Within HSE12s, L10 RhTi (+3% uniaxial strain along [001]) (remark: doubtful: the average over energy may be far from the value at the Fermi level itself, and can even change the other way) is found to have a near-Fermi-level density of states (DOS, window half-width ≈ 0.2 eV) of 0.739 states/eV per atom.
rhombohedral NbAuN₂ [R3̄m] was studied in SCAN (remark: doubtful: the gap is so narrow that the bands may be inverted), where its electron effective mass m* equals 0.08 mₑ.
orthorhombic Ga₂BaSe₄ [Cccm] (+2.25% biaxial strain in the (010) plane) was studied in vdW-DF2, where its harmonic mean of the directional hole effective masses equals 0.604 mₑ, its E_strain equals 5.353 meV per atom and its mean in-plane stress (negative in compression) equals 1.171 GPa.
trigonal GaFe₂ [P3̄m1] was studied in PBEsol+DMFT, where its calculated band gap equals 0.00 eV.
cubic TlCaNaGe [F4̄3m] was studied in mBJ, where its calculated lowest direct bandgap equals 0.281 eV.
cubic ordered Sc₀.₂₅Al₀.₇₅N [P4̄3m] was studied in hybrid DFT (HSE06), where its unit cell dimension a equals 4.496 Å, its calculated density equals 3.324 g/cc and its average nearest-neighbour interatomic distance equals 1.932 Å.
Within hybrid DFT (HSE06), orthorhombic Cd₂Sn₂S₃Se [Pmm2] is found to have a V/N of 30.5 A^3/atom.
trigonal PbCoRuO₆ [P312] was studied in DFT (r2SCAN), where its unit cell dimension a equals 5.046 Å, its c-axis lattice parameter equals 4.896 Å, its calculated density equals 7.125 g/cc and its average nearest-neighbour interatomic distance equals 1.927 Å.
Ca3NiMnO6 [R-3c] (-2.4% biaxial strain in the (11-20) plane) was studied in DFT (r2SCAN) (remark: not the ground state), where its largest atomic spin magnetic moment equals 2.729 μB, its 50th-percentile optical transition energy equals 7.070 eV, its E_strain equals 13.06 meV per atom and its mean in-plane stress (negative in compression) equals -7.622 GPa. As measured, unstrained Ca3NiMnO6 (R-3c) has an ordered moment of 2.2 μB (for Mn, neutron powder diffraction).
Within DFT (r2SCAN), 2H-silicon carbide (started as wurtzite) is found to have a V/N of 10.3 A^3/atom. Experiment gives SiC (P63mc) a volume of 10.34 Å³/atom (diffraction).
cubic Co₃Fe [Pm3̄m] (on the lattice of TiCo3) was studied in DFT-LDA, where its total magnetic moment per atom equals 1.81 Bohr magnetons per atom.
Within DFT (r2SCAN), orthorhombic Al₂Ti [Cmmm] (at 3 GPa) is found to have a V/N of 15.3 A^3/atom. Measurements on Al2Ti (Cmmm) at ambient pressure find a volume of 16.09 Å³/atom (diffraction).